{"formula": "Hf₃C₂O", "sg": "C2/m", "xc": "DFT (PBEsol)", "bulk modulus B0 [GPa]": 235}
{"formula": "MgB₁₂C₂", "sg": "Imma", "xc": "r2SCAN+rVV10", "modulus of rigidity (G) [GPa]": 227, "E [GPa]": 516}
{"formula": "CaCrTi(PO4)3", "sg": "R3c", "xc": "r2SCAN+U", "modulus of rigidity (G) [GPa]": 66, "E [GPa]": 172}
{"formula": "Sr2PbO4", "sg": "Pbam", "expt.": "volume 15.47 Å³/atom (diffraction)", "xc": "hybrid DFT (HSE06)", "V/N [Å3/atom]": 15.6}
{"formula": "Ba2YAg5S6", "sg": "C2/m", "case": "(10-1) surface", "xc": "r2SCAN+rVV10", "γ_surf [J m-2]": 0.68}
{"formula": "Cd2Sn2SbP3", "sg": "C2", "case": "(001) surface, another cut", "xc": "r2SCAN+rVV10", "γ_surf [J m-2]": 0.69}
{"formula": "AlTa3N4", "sg": "Pm-3m", "case": "(110) surface", "xc": "DFT (r2SCAN)", "remark": "perhaps lowered by a distortion", "γ_surf [J m-2]": 0.42}
{"formula": "Mn₄Co₅Ga", "sg": "P4/mmm", "xc": "DFT (r2SCAN)", "net magnetic moment μ [μ_B/atom]": 0.00}
{"formula": "Ca8La8Fe8RhSn7O48", "sg": "P1", "xc": "r2SCAN+U", "mass density [g/cc]": 6.02, "decomposition energy ΔEd (compound minus competing phases) [meV/atom]": 31}
{"formula": "Ti5Sn3", "sg": "P63/mcm", "xc": "DFT (r2SCAN)", "modulus of rigidity (G) [GPa]": 54, "E [GPa]": 140}
{"formula": "BaV4O9", "sg": "P2/c", "xc": "hybrid DFT (HSE06)", "calculated energy band gap [eV]": 2.73}
{"formula": "RbTlO", "sg": "C2/m", "case": "(100) surface", "xc": "HSE06, as a correction to r2SCAN+rVV10", "HSE06 ionization potential of the most stable surface [eV]": 3.76, "electron affinity (EA) from the HSE06 hybrid functional [eV]": 1.78}
{"formula": "HoHfN₂", "sg": "P4/mmm", "xc": "DFT (r2SCAN)", "remark": "4f moments left out", "net magnetic moment μ [μ_B/atom]": 0.00}
{"formula": "LaMgNi2", "sg": "Pmma", "case": "(001) surface, no spin", "xc": "DFT (PBEsol)", "γ_surf [J m-2]": 0.72}
{"formula": "Sc₄BiS₂", "sg": "Cmcm", "xc": "a learned potential, on slabs that it relaxed and DFT didn't", "Wulff-averaged surface energy from slabs optimized by a machine learning interatomic potential without DFT relaxation [J m-2]": 1.04, "fractional contribution of the dominant facet family to the Wulff surface area, using MLFF-relaxed rather than DFT-relaxed slabs [%]": 51, "flatness of the equilibrium crystal shape from slabs relaxed with a machine-learning potential rather than DFT": 1.004, "elongation of the equilibrium crystal shape from slabs relaxed with a machine-learned potential rather than DFT": 1.22, "ECS sphericity from MLFF-relaxed slabs without DFT relaxation": 0.91}
{"formula": "AlI₃Cl₆", "sg": "C2/c", "xc": "r2SCAN+rVV10", "E_f [eV atom⁻¹]": -0.89}
{"formula": "Re₂B₃", "sg": "P6₃/mmc", "xc": "DFT (r2SCAN)", "mass density [g/cc]": 13.90, "decomposition energy ΔEd (compound minus competing phases) [meV/atom]": 14, "cohesive energy per atom [eV atom⁻¹]": 7.14, "Fermi-level density of states [per eV per atom]": 0.31}
{"formula": "VNi₄Zn₃", "sg": "I4/mmm", "xc": "DFT (r2SCAN)", "bulk modulus B0 [GPa]": 169}
{"formula": "Gd₁₂BiNb₃O₂₈", "sg": "C2/m", "xc": "DFT (r2SCAN)", "E_f [eV atom⁻¹]": -3.40}
{"formula": "Fe₂Rh₅Si", "sg": "Pbam", "case": "(201)-oriented surface", "xc": "DFT (r2SCAN)", "γ_surf [J m-2]": 2.18}
{"formula": "Zn₃AuGaS₅", "sg": "P1", "xc": "DFT (r2SCAN)", "V/N [Å3/atom]": 20.4}
{"formula": "Pr₂Pt₃", "sg": "Cmce", "case": "(011)-oriented surface", "xc": "DFT (r2SCAN)", "γ_surf [J m-2]": 1.25}
{"formula": "Mg2IrAl", "sg": "F-43m", "xc": "DFT (r2SCAN)", "net magnetic moment μ [μ_B/atom]": 0.00}
{"formula": "MgNiGe", "sg": "Pnma", "xc": "OFR2", "mass density [g/cc]": 5.85, "Fermi-level density of states [per eV per atom]": 0.40}